Calculated properties

According to DFT-PBEsol, Se substituting for O (site 1 of 2) in La2CdZnAs2O2 (space group P-4m2) (1 in 16) has a computed largest energy gap near the Fermi level of 0.728 eV and a computed ε(lowest unoccupied) − ε(highest occupied) of 0.728 eV.

According to SCAN, substitutional arsenic on the silicon site (As<sub>Si</sub>) (site 2 of 4) in ordered Sn<sub>0.4</sub>Ge<sub>0.2</sub>Si<sub>0.4</sub> (space group P1) (1 of 12 replaced) has a computed largest energy gap near the Fermi level of 0.274 eV and a computed ε(lowest unoccupied) − ε(highest occupied) of 0.000 eV.

At the r²SCAN+rVV10 level, substitutional lanthanum on the barium site (La<sub>Ba</sub>) in Sn<sub>2</sub>PbBaO<sub>6</sub> (space group Pmm2) (1 of 4 replaced) shows a computed largest energy gap near the Fermi level of 1.940 eV and a computed ε(lowest unoccupied) − ε(highest occupied) of 0.000 eV.

At the DFT-HSE06 level, Ti<sub>3</sub>PbO<sub>7</sub> (space group P2<sub>1</sub>/m) shows a computed largest energy gap near the Fermi level of 3.410 eV and a computed ε(lowest unoccupied) − ε(highest occupied) of 3.410 eV.

According to r²SCANh, substitutional tungsten on the silicon site (W<sub>Si</sub>) in CdI2-type SiS<sub>2</sub> (1 of 24 replaced) has a computed largest energy gap near the Fermi level of 1.345 eV, a computed ε(lowest unoccupied) − ε(highest occupied) of 1.345 eV, a cell spin magnetic moment of 2 μB and a highest spin magnetic moment among all atomic sites of 1.187 μB.

At the evGW@r²SCAN level, ordered Cd<sub>0.75</sub>Zn<sub>0.25</sub>Se<sub>0.5</sub>Te<sub>0.5</sub> (space group Pm) shows a computed largest energy gap near the Fermi level of 1.415 eV and a computed ε(lowest unoccupied) − ε(highest occupied) of 1.415 eV.

According to DFT-PBEsol, substitutional tellurium on the phosphorus site (Te<sub>P</sub>) (site 4 of 4) in RuSi<sub>4</sub>P<sub>4</sub> (space group P1) (1 of 24 replaced) has a computed largest energy gap near the Fermi level of 1.198 eV and a computed ε(lowest unoccupied) − ε(highest occupied) of 0.000 eV. As measured, undoped RuSi4P4 (P1) has an optical gap of 1.9 eV (at an unstated temperature, by diffuse reflectance).

At the HSE06+D3(BJ) level, a neutral O vacancy (site 1 of 3) in BiNO4 (space group Aem2) (48-atom cell) shows a computed largest energy gap near the Fermi level of 2.341 eV and a computed ε(lowest unoccupied) − ε(highest occupied) of 2.341 eV.

At the DFT-PBEsol level, a neutral interstitial hydrogen atom (H<sub>i</sub>) in AlMnTlF<sub>6</sub> (space group P312) (27-atom host supercell) shows a computed largest energy gap near the Fermi level of 0.975 eV and a computed ε(lowest unoccupied) − ε(highest occupied) of 0.918 eV.

According to DFT-HSE06, substitutional titanium on the aluminum site (Ti<sub>Al</sub>) in AlAgTe<sub>2</sub> (space group I-42d) (doped with 25% titanium) has a computed largest energy gap near the Fermi level of 1.559 eV, a computed ε(lowest unoccupied) − ε(highest occupied) of 1.559 eV, a cell spin magnetic moment of 1 μB and a highest spin magnetic moment among all atomic sites of 0.964 μB. In experiments on undoped AlAgTe2 (chalcopyrite, I-42d), the band gap is 2.35 eV.

According to r²SCAN+D3(BJ), YBaSe<sub>2</sub>F (space group P4/mmm) has a computed largest energy gap near the Fermi level of 1.965 eV and a computed ε(lowest unoccupied) − ε(highest occupied) of 1.965 eV.

At the mBEEF level, ordered Mg<sub>0.125</sub>Cd<sub>0.875</sub>S<sub>0.5</sub>Se<sub>0.5</sub> (space group P1) shows a computed largest energy gap near the Fermi level of 1.773 eV and a computed ε(lowest unoccupied) − ε(highest occupied) of 1.773 eV.

According to DFT-HSE06, a neutral Mg vacancy (site 1 of 2) in Mg2Zn6S7Se (space group Cm) (32-atom cell) has a computed largest energy gap near the Fermi level of 2.472 eV, a cell spin magnetic moment of 2 μB and a highest spin magnetic moment among all atomic sites of 0.425 μB.

According to r²SCAN+rVV10, substitutional lead on the germanium site (Pb<sub>Ge</sub>) in CaGeO<sub>3</sub> perovskite (space group Pnma) (1 of 8 replaced) has a computed largest energy gap near the Fermi level of 2.513 eV and a computed ε(lowest unoccupied) − ε(highest occupied) of 2.513 eV.

At the DFT-r2SCAN level, NbTaO<sub>5</sub> (space group C2) shows a computed largest energy gap near the Fermi level of 3.239 eV and a computed ε(lowest unoccupied) − ε(highest occupied) of 3.239 eV.

At the DFT-HSE06 level, substitutional tellurium on the chlorine site (Te<sub>Cl</sub>) (site 2 of 3) in ZnTlCl<sub>3</sub> (space group Cc) (1 of 18 replaced) shows a computed largest energy gap near the Fermi level of 2.188 eV, a computed ε(lowest unoccupied) − ε(highest occupied) of 1.667 eV, a cell spin magnetic moment of 1 μB and a highest spin magnetic moment among all atomic sites of 0.464 μB.